Computed values

| Formula | Symmetry | System | lab value | Theory | V/N [Å³ per atom] |
|---|---|---|---|---|---|
| Sr2TiRuO6 | P4/mmm | - | - | DFT (PBE) | 12.3 |
| Ti2IrCo2Al | Amm2 | - | - | DFT (PBEsol) | 13.1 |
| PdCoGeSi | Pmn21, #31 | - | - | PET-OMat-S (machine-learned potential) | 14.2 |
| LaCu2 | P6/mmm, #191 | - | volume = 20.76 Å³/atom (diffraction) | DFT (PBE) | 21.0 |
| Ta4WC5 | R-3m | - | - | PET-MAD-S 1.6 (machine-learned potential) | 10.9 |
| BaSrSnTiO6 | Pmmm, #47 | +1.5% uniaxial strain along [001] | - | SevenNet-0 (machine-learned potential) | 13.6 |
| Ba2SrSn3O9 | Cmmm | - | - | MACE-MPA-0 (machine-learned potential) | 14.4 |
| Cu3SbS4 | I-43m | - | Cu3SbS4 (I-42m): volume = 19.49 Å³/atom (diffraction) | rSCAN | 17.9 |
| Mg2Cd2SSeTe2 | Pmm2 | -0.5% biaxial strain in the (001) plane | - | PET-OMat-S (machine-learned potential) | 30.5 |
| CoPtNi | Imm2, #44 | +1% biaxial strain in the (001) plane | - | EAM (force field) | 12.1 |
| TiSnS4 | Imma, #74 | - | - | DFT (PBE) | 22.5 |
| CdZnS2 | Cm, #8 | - | - | Stillinger-Weber (force field) | 22.2 |